Task: estimate the r2SCAN result for ordered In₁.₅Al₀.₅BN₃ (Cm).
Answer: average volume per atom 12 Å³/atom

Q: What does PET-OMat-S (machine-learned potential) give for NiO (R3̄m) (ε_biax = +2% in the (0001) plane)?
A: The average volume per atom is 10 Å³/atom.
In the lab, unstrained NiO (Fm-3m) shows a volume of 9.11 Å³/atom (diffraction).

Q: What does MACE-MPA-0 (machine-learned potential) give for FePb2TaO6 (C2/m)?
A: The average volume per atom is 13 Å³/atom.

Q: What does LDA give for MoHfS₄ (P6̄m2)?
A: The average volume per atom is 18 Å³/atom.